Crystal & Space group & Method & Energy of formation [eV per atom] & expt. \\
\hline
AgBiP$_2$S$_6$ & No. 2 & rVV10 & -0.3 & - \\
BaNd2CuO5 & P4/mbm & r2SCAN & -2.9 & - \\
skutterudite RhAs$_3$ & - & optB88-vdW & -0.4 & - \\
WCl$_4$ & No. 12 & optB86b-vdW & -1.1 & formation enthalpy -443.1 kJ/mol (298 K) \\
alpha-CaB$_4$O$_7$ & - & MS2 & -2.7 & formation enthalpy -3360.3 kJ/mol (single crystal, 298 K) \\
iodargyrite (AgI) & - & revTPSS & -0.1 & formation enthalpy -14.9 kcal/mol (hexagonal) \\
YCu & No. 221 & PBEsol & -0.2 & formation enthalpy -39 kJ/mol \\
BeI$_2$ & No. 142 & rVV10 & -0.5 & BeI2 (phase not stated): formation enthalpy -189 kJ/mol (298 K) \\
magnesite (MgCO$_3$) & No. 167 & BEEF-vdW & -2.1 & formation enthalpy -1095.8 kJ/mol (298 K) \\
cubic perovskite RbCoF$_3$ & - & HSE06 & -2.7 & - \\
BaH2 & Pnma & r2SCANh & -0.7 & formation enthalpy -177 kJ/mol, or -0.6115 eV/atom (298 K) \\
chalcopyrite LiGaTe$_2$ & - & r2SCAN+rVV10, corrected for spin-orbit coupling & -0.7 & - \\